DFT results

formula  space group  case  experimental value  method  result
VMoC  R3m  -  -  SevenNet-l3i5 (machine-learned potential)  formation energy per atom -0.3 eV/atom
hcp Li  P63/mmc  -1.5% uniaxial strain along [0001]  unstrained Li (Im-3m): plasma energy = 6.4 eV (Drude fit to optical data), plasma energy = 6.4 eV (by fitting optical data)  DFT-r2SCAN  DOS near E_F (about ±0.2 eV) 0.454 states/eV per atom; average v_F 8.390 10⁵ m/s; orientationally averaged unscreened plasma frequency 6.777 eV; Drude ħω_p (ab-plane component) 6.710 eV; c-axis Drude plasma frequency 6.909 eV; directionally averaged resistivity–mean free path product 9.748 10⁻¹⁶ Ω m²
LiScS2  R-3m  uniaxial strain ε = +0.75% along [1-100]  -  LAK  theoretical minimum vertical band gap 3.062 eV
platinum  Fm-3m  -  plasma energy = 5.15 eV (fcc, optical)  DFT-PBEsol  DOS near E_F (about ±0.2 eV) 1.797 states/eV per atom; average v_F 4.336 10⁵ m/s; orientationally averaged unscreened plasma frequency 8.882 eV; directionally averaged resistivity–mean free path product 3.454 10⁻¹⁶ Ω m²